- trigonal Ba<sub>4</sub>Pb<sub>3</sub>Ti<sub>4</sub>Nb<sub>4</sub>O<sub>24</sub> in P-3m1, (01-12) face: r2SCAN WF 3.41 eV
- perovskite MnTiO<sub>3</sub>: r²SCAN+U G 104 GPa, tensile modulus 268 GPa
- rhombohedral Na<sub>2</sub>LiTaNb<sub>2</sub>O<sub>6</sub> in R3m: r2SCAN volume 10.7 Å³ per atom
- hexagonal LiHf<sub>2</sub>Ta<sub>3</sub>P<sub>6</sub> in P6<sub>3</sub>/mcm: r2SCAN G 88 GPa, tensile modulus 218 GPa
- tetragonal Ni<sub>5</sub>AlTe<sub>2</sub> in I4/mmm, (001) face: r²SCAN+rVV10 surface energy σ 0.22 J/m²
- monoclinic CuO in C2/c, temperature: 100: r²SCAN+U four-phonon contribution to the total scattering rate of heat-carrying phonons at 100 K (BTE, r2SCAN+U) 1.6 %, Λ<sub>50</sub> (r2SCAN+U phonon BTE, 100 K) 568.0 nm
- ZnSiN2 in I-42d: r2SCAN computed lowest direct bandgap 3.91 eV
- NiTiO3 in R3c: r2SCAN magnetic moment per atom 0.00 μB per atom [experiment: NiTiO3 (R-3): saturation moment per atom 0.446 μB (in a saturating field, 1.5 K, pulsed-field magnetisation)]